First-principles data

Compound	Symmetry	System	Functional	Remark	Result	experimental value
ordered Cu2GeTe0.5S0.5Se2	Cm	(010) plane strained biaxially by -2%	PBEsol	-	volume 21.0 Å³ per atom	-
CoNi12Cu3	P4/mmm	-	HSE06	-	density of states within about 0.4 eV of the Fermi level 0.416 states/eV per atom; spin polarisation near the Fermi level -44.27 %; largest spin moment on one atom 2.350 μB	-
Cs2MoF5	P4/mmm	-	HSE06	doubtful: it includes the strain energy of another functional's geometry	energy of formation -2.78 eV per atom	-
AlB2-type NbB2	-	-	optPBE-vdW	-	volume 9.4 Å³ per atom	-
Nb2RuPd3Si4	P-4m2	pressurized to 15 GPa	r2SCAN	-	reflectance at 589 nm 54.92 %; refractive index at 589 nm 3.880; extinction coefficient at 589 nm 3.258; refractive index at 193 nm 1.884; extinction coefficient at 193 nm 2.039	-
BiGaWO6	P312	-	LDA	-	theoretical band gap 1.42 eV	-
Fe2AlB2	Cmmm	(001) biaxial strain, ε_∥ = +2.4%, ε_⊥ = 0	r2SCAN	-	net moment 0.59 μB per atom	unstrained Fe2AlB2 (orthorhombic Fe2AlB2 type, Cmmm): saturation moment per atom 0.5 μB (powder, SQUID magnetometry)
ordered Ga0.75Al0.125In0.125As0.875Sb0.125	Cm	-	r2SCAN	-	mean electron mass 0.06 electron masses	-
SNF	P-421c	at 3 GPa	SOGGA11	-	onset of strong absorption (10 per μm) 4.394 eV; reflectance at 589 nm 11.74 %; refractive index at 589 nm 2.042; extinction coefficient at 589 nm 0.000; refractive index at 193 nm 1.737; extinction coefficient at 193 nm 1.153	-
Tl3MnCl5	I4/mcm	-	HISS	-	lowest optical phonon at the zone centre (negative if imaginary) -38.27 cm⁻¹	-
ordered Cs0.5K0.5SnAs	P3m1	-	rSCAN	-	energy of formation -0.46 eV per atom	-
Ta4GaB	P4/mcc	-	LDA	-	energy of formation -0.45 eV per atom	-
Lu3O	P6_322	-	SevenNet-l3i5 (machine-learned potential)	-	volume 19.9 Å³ per atom	-
InGa6As6Sb	R3m	at 8 GPa	GFN1-xTB (tight binding)	-	volume 22.4 Å³ per atom	-
CrPd5As	P4/mmm	-	PBEsol+DMFT	not the ground state	theoretical band gap 0.00 eV	-
CoAgCu2Al6	P3m1	-	r2SCAN	-	volume 14.9 Å³ per atom	-